Calculated properties

1. Ir10ReMn (space group #12): optPBE-vdW atomic volume 14.6 A^3/atom
2. Zn3CdTeSSe2 (space group #38): MACE-MPA-0 (machine-learned potential) atomic volume 25.9 A^3/atom
3. CaKBN2 (space group #119): PET-OMAD-S (machine-learned potential) atomic volume 20.2 A^3/atom
4. Sc2TeSe (space group #187), +3% [0001] uniaxial strain: rSCAN atomic volume 23.1 A^3/atom
5. In2AgNiPd (space group #156), under 8 GPa pressure: vdW-DF3-opt1 atomic volume 16.8 A^3/atom
6. PbSr4Te3Se2 (space group #8): SOGGA11 atomic volume 35.0 A^3/atom
7. Sr4NBiO (space group #107): r2SCAN meta-GGA atomic volume 27.2 A^3/atom
8. post-perovskite MgGeO3 (space group Cmcm): PET-OMAD-S (machine-learned potential) atomic volume 9.2 A^3/atom; vs experiment: MgGeO3 (C2/c): volume 10.88 Å³/atom (293 K, diffraction)